| Formula | Symmetry | expt. | Theory | Remark | Result |
|---|---|---|---|---|---|
| MnGdSi | P4/nmm | saturation moment per atom 1.7 μB (PbFCl type, 77 K, magnetisation) | r2SCAN+rVV10 | the magnetic order is undecided | largest atomic moment 7.29 μB; magnetisation 1.56 T; size of the spin polarisation at Fermi level 12 %; lead of parallel spins over the best other order -124 meV per magnetic atom |
| Mo3Ba4O10 | I4/mmm | - | r2SCAN+U | - | largest atomic moment 1.06 μB; magnetisation 0.00 T; lead of parallel spins over the best other order -142 meV per magnetic atom |
| stillwellite (CeSiBO5) | P3_1 | - | HSE06 | the magnetic order is undecided | largest atomic moment 0.95 μB; magnetisation 0.13 T |
| Zn6Mo | Fm-3m | - | r2SCAN | - | largest atomic moment 0.15 μB; magnetisation 0.02 T; size of the spin polarisation at Fermi level 72 %; lead of parallel spins over the best other order 4 meV per magnetic atom |
| Fe7Mn6 | R-3m | - | r2SCAN | - | largest atomic moment 3.80 μB; magnetisation 0.00 T; size of the spin polarisation at Fermi level 0.00 % |
| Sc3SiN | Cmcm | - | r2SCAN | the magnetic order is undecided | largest atomic moment 0.06 μB; magnetisation 0.06 T; size of the spin polarisation at Fermi level 3 %; lead of parallel spins over the best other order 1 meV per magnetic atom |
| Al8Fe4Lu | I4/mmm | ordered moment 1.3 μB (for Fe) | r2SCAN | - | largest atomic moment 1.95 μB; magnetisation 0.43 T; size of the spin polarisation at Fermi level 46 %; lead of parallel spins over the best other order 5 meV per magnetic atom |
| Fe7Rh | Im-3m | - | r2SCAN | - | largest atomic moment 2.95 μB; magnetisation 2.40 T; size of the spin polarisation at Fermi level 69 %; lead of parallel spins over the best other order 176 meV per magnetic atom |
| FeLiAs | P4/nmm | - | r2SCAN | - | largest atomic moment 2.82 μB; magnetisation 0.00 T; size of the spin polarisation at Fermi level 0.00 %; lead of parallel spins over the best other order -121 meV per magnetic atom |
| PaCs2F6 | Cmcm | - | r2SCAN | - | largest atomic moment 0.80 μB; magnetisation 0.00 T; lead of parallel spins over the best other order -2 meV per magnetic atom |
| RhSr2C2 | P-3m1 | - | r2SCAN | the magnetic order is undecided | largest atomic moment 0.01 μB; magnetisation 0.02 T; size of the spin polarisation at Fermi level 18 % |
| Ni5O6 | C2/m | - | r2SCAN | - | largest atomic moment 1.56 μB; magnetisation 0.00 T; lead of parallel spins over the best other order -89 meV per magnetic atom |
| PtCo5 | C2/m | - | r2SCAN | - | largest atomic moment 2.08 μB; magnetisation 1.65 T; size of the spin polarisation at Fermi level 68 %; lead of parallel spins over the best other order 71 meV per magnetic atom |
| η-carbide Fe6Mo6C | - | - | r2SCAN | - | largest atomic moment 2.65 μB; magnetisation 0.95 T; size of the spin polarisation at Fermi level 1 %; lead of parallel spins over the best other order 114 meV per magnetic atom |
| Mn2Li3Cl8 | P2/c | - | r2SCAN+U+rVV10 | the magnetic order is undecided | largest atomic moment 4.44 μB; magnetisation 0.00 T |
| Al3GaFe4 | P4/mmm | - | r2SCAN | - | largest atomic moment 2.50 μB; magnetisation 0.00 T; size of the spin polarisation at Fermi level 0.00 %; lead of parallel spins over the best other order -126 meV per magnetic atom |
| C1b PtMnSb | - | ordered moment 4.02 μB (for Mn, the spin part alone, by x-ray magnetic circular dichroism), saturation magnetisation 0.691 T (bulk value, approximate) | r2SCAN | - | largest atomic moment 4.12 μB; magnetisation 0.81 T; size of the spin polarisation at Fermi level 43 %; lead of parallel spins over the best other order 125 meV per magnetic atom |
| RuMn3 | Cmcm | - | r2SCAN | - | largest atomic moment 3.65 μB; magnetisation 0.82 T; size of the spin polarisation at Fermi level 20 %; lead of parallel spins over the best other order -375 meV per magnetic atom |
| BiAcLi | P-6m2 | - | PBEsol | - | largest atomic moment 0.20 μB; magnetisation 0.10 T; size of the spin polarisation at Fermi level 40 % |
| CuGd3O6 | R-3 | - | r2SCAN+U | the magnetic order is undecided | largest atomic moment 6.83 μB; magnetisation 1.59 T; lead of parallel spins over the best other order -12 meV per magnetic atom |
| GaIrBa2 | R3m | - | r2SCAN+rVV10 | the magnetic order is undecided | largest atomic moment 0.03 μB; magnetisation 0.03 T; size of the spin polarisation at Fermi level 8 % |
| MnCu4Te4 | C2/m | - | r2SCAN+U | - | largest atomic moment 4.51 μB; magnetisation 0.24 T; size of the spin polarisation at Fermi level 15 %; lead of parallel spins over the best other order 6 meV per magnetic atom |
| full-Heusler AlMnCo2 | - | saturation magnetisation 0.988 T (bulk) | r2SCAN | - | largest atomic moment 2.86 μB; magnetisation 1.06 T; size of the spin polarisation at Fermi level 38 %; lead of parallel spins over the best other order 42 meV per magnetic atom |
| C15 V2Zr | Fd-3m | - | r2SCAN | the magnetic order is undecided | largest atomic moment 1.19 μB; magnetisation 0.00 T; size of the spin polarisation at Fermi level 0.00 %; lead of parallel spins over the best other order -17 meV per magnetic atom |
| Cu2ZrAl | P4/mmm | - | r2SCAN | the magnetic order is undecided | largest atomic moment 0.35 μB; magnetisation 0.00 T; size of the spin polarisation at Fermi level 0.00 %; lead of parallel spins over the best other order -4 meV per magnetic atom |
| GaCrO3 | C2/m | - | r2SCAN | - | largest atomic moment 2.41 μB; magnetisation 0.00 T; lead of parallel spins over the best other order -4 meV per magnetic atom |
| CsO3 | P2_1/c | - | r2SCAN+U | the magnetic order is undecided | largest atomic moment 0.29 μB; magnetisation 0.00 T; lead of parallel spins over the best other order 0.0 meV per magnetic atom |
| Ga3ZnTh4 | Amm2 | - | r2SCAN | the magnetic order is undecided | largest atomic moment 0.18 μB; magnetisation 0.00 T; size of the spin polarisation at Fermi level 0.00 %; lead of parallel spins over the best other order -4 meV per magnetic atom |
| NbVO4 | C2/m | - | r2SCAN+U | - | largest atomic moment 1.47 μB; magnetisation 0.00 T; lead of parallel spins over the best other order -7 meV per magnetic atom |
| MnCuSr3O6 | C2/c | - | r2SCAN+U | - | largest atomic moment 2.62 μB; magnetisation 0.00 T; lead of parallel spins over the best other order -6 meV per magnetic atom |
| Sc2YTe | Cmcm | - | r2SCAN+rVV10 | the magnetic order is undecided | largest atomic moment 0.20 μB; magnetisation 0.11 T; size of the spin polarisation at Fermi level 6 %; lead of parallel spins over the best other order 4 meV per magnetic atom |
| Cs5K4Au | I4/m | - | r2SCAN | the magnetic order is undecided | largest atomic moment 0.03 μB; magnetisation 0.01 T; size of the spin polarisation at Fermi level 11 % |